DFT results

With mBEEF, we obtain for Zr4CuNi [I422] a volume per atom of 18.3 Å³/atom.

Calculations on orthorhombic Fe$_5$Ge$_2$Si [Fmmm] with PBEsol (remark: not the ground state) yield a volume per atom of 11.0 Å³/atom.

Calculations on tetragonal CoFe$_6$IrTi$_8$ [I4/mmm] with r2SCAN+rVV10 (remark: doubtful) yield a volume per atom of 13.2 Å³/atom.

With HISS, we obtain for orthorhombic AgCu$_3$Ru$_2$ [Amm2] (uniaxial strain ε = -1.5% along [001]) a volume per atom of 13.4 Å³/atom.

With PET-OMat-S (machine-learned potential), we obtain for Ru2IrCo3Ni2 [Pmmm] (-1.5% biaxial strain in the (001) plane) a volume per atom of 11.9 Å³/atom.

Calculations on double perovskite tricalcium tungstate ((100) in-plane biaxial strain of +1.5%) with HSE06 yield a volume per atom of 13.2 Å³/atom. When unstrained Ca3WO6 (P21/c) is measured, the volume is 12.91 Å³/atom (diffraction).

With PBEsol, we obtain for orthorhombic As$_3$B$_2$In$_2$Sb [Fmm2] a volume per atom of 21.3 Å³/atom.

Calculations on rhombohedral O$_{12}$Sc$_6$W [R-3] (uniaxial strain ε = +2% along [1-100]) with r2SCAN yield a volume per atom of 11.5 Å³/atom. Experiment gives unstrained O12Sc6W (R-3) a volume of 11.64 Å³/atom (diffraction).

Calculations on tetragonal MnTiW$_2$ [P4/nmm] ((001) in-plane biaxial strain of +1.2%) with LAK yield a volume per atom of 15.2 Å³/atom.

With PBEsol, we obtain for tetragonal AgEuFTe [P4/nmm] a volume per atom of 21.0 Å³/atom.

With PET-OMat-S (machine-learned potential), we obtain for orthorhombic ordered Zn$_{0.75}$Hg$_{0.25}$S [Pmm2] a volume per atom of 21.7 Å³/atom.

Calculations on wurtzite CdTe [P63mc] with PET-MAD-S 1.6 (machine-learned potential) yield a volume per atom of 35.2 Å³/atom. Measurements on CdTe (F-43m) find a volume of 34.01 Å³/atom (diffraction).